First-principles data

Formula & Space group & Case & expt. & Theory & Remark & Total magnetic moment per atom [μ_B/atom] \\
\hline
PuGe & Pnma & +1.5% biaxial strain in the (100) plane & - & HSE12 & - & 2.91 \\
MoFeIrPb & R3m, no. 160 & - & - & r²SCAN & doubtful & 0.00 \\
MgMn$_{2}$Rh$_{3}$ & P4/mmm, no. 123 & - & - & LAK & - & 1.40 \\
RbCrVCl6 & P-31c & - & - & PBEsol & - & 0.67 \\
Mn$_{3}$SnN & Cmcm, no. 63 & - & Mn3SnN (perovskite, Pm-3m): saturation moment per atom 0.396 μB (ferromagnetic, per Mn atom) & HSE06 & doubtful: it relaxed to a cell whose proportions differ from the given one's by over 8% & 2.56 \\
VMnFeIn & F-43m & on the lattice of VMnFeAl & - & PBEsol & - & 0.21 \\
Mn$_{6}$FeGaC$_{2}$ & Fm-3m, no. 225 & - & - & rMS-RPBEl & - & 1.72 \\
Sr$_{2}$CoSbO$_{6}$ & I4/m, no. 87 & on the lattice of Sr2CoBiO6 & - & r²SCAN & - & 0.40 \\
Fe$_{4}$Co$_{8}$Ga$_{3}$Si & Pm-3m, no. 221 & - & - & r²SCAN & - & 1.32 \\
MnFe$_{2}$Si & P4/mmm, no. 123 & spins up-up-down & MnFe2Si (Fm-3m): saturation moment per atom 0.55 μB (polycrystal, 3 K, vibrating sample magnetometry) & TASK & - & 0.32 \\
TiVPb$_{2}$S$_{8}$ & P-3m1, no. 164 & on the lattice of TiVSn2S8 & - & r²SCAN+D3(BJ) & - & 0.08 \\
FePt$_{4}$PdAs & P4/mmm, no. 123 & on the lattice of FePt4PdP & - & LDA & - & 0.00 \\
NdOI & P4/nmm, no. 129 & on the lattice of NdOAt & - & MS0 & - & 1.00 \\
Cd$_{2}$V$_{3}$O$_{8}$ & C2/m, no. 12 & - & - & HSE06 & - & 0.23 \\
UNiGa5 & P4/mmm & - & - & PBEsol+SOC & not the ground state; doubtful & 0.07 \\
Ti$_{2}$NbVO$_{8}$ & P2/m, no. 10 & +1% biaxial strain in the (001) plane & - & HSE06 & - & 0.17 \\
AlCrRh$_{4}$Ga$_{2}$ & P4/mmm, no. 123 & at 3 GPa & - & HSE06 & - & 0.00 \\
MnGeTe4 & C2/m & - & - & HSE06 & - & 0.45 \\
BaMoSe$_{3}$ & P6$_{3}$/mmc, no. 194 & at 4 GPa & - & HSE06 & - & 0.32 \\
Sr$_{3}$Fe$_{2}$O$_{4}$F$_{2}$ & I4/mmm, no. 139 & - & - & PBEsol & - & 0.51 \\
WCr$_{2}$PtC & P4/mmm, no. 123 & +0.5% biaxial strain in the (001) plane & - & HSE06 & - & 0.00 \\
Cs2CrBr6 & Fm-3m & +2% uniaxial strain along [110] & - & HSE06 & - & 0.22 \\
HfZrMoSe6 & R3 & - & - & TASK & - & 0.22 \\
Pt2PdCo3 & P3m1 & - & - & r²SCAN & - & 1.14 \\
CrRhNi$_{2}$ & F222, no. 22 & -1.2% biaxial strain in the (001) plane & - & LAK & - & 0.25 \\
ZrMnZn$_{3}$Hg & R3m, no. 160 & +0.8% uniaxial strain along [0001] & - & MVS & - & 0.30 \\
DyAuPd$_{4}$ & F-43m, no. 216 & - & - & HSE06 & - & 0.74 \\
CoPt$_{7}$ & Fm-3m, no. 225 & +2% biaxial strain in the (001) plane & - & HSE06 & doubtful & 0.61 \\
tetracobalt nitride & Pm-3m, no. 221 & +2% uniaxial strain along [001] & - & AM05+SOC & - & 1.24 \\
La$_{2}$NiPtO$_{6}$ & C2/m, no. 12 & spins parallel & - & HSE06 & - & 0.20 \\
MnFe3PtNi3 & Cm & +3.6% shear strain between [010] and [001] & - & PBEsol & not the ground state & 1.47 \\
D022 VPt$_{3}$ & - & spins ferromagnetic & VPt3 (I4/mmm): saturation moment per atom 0.025 μB (4.2 K, high-field magnetization to 150 kOe) & r²SCAN & - & 0.25 \\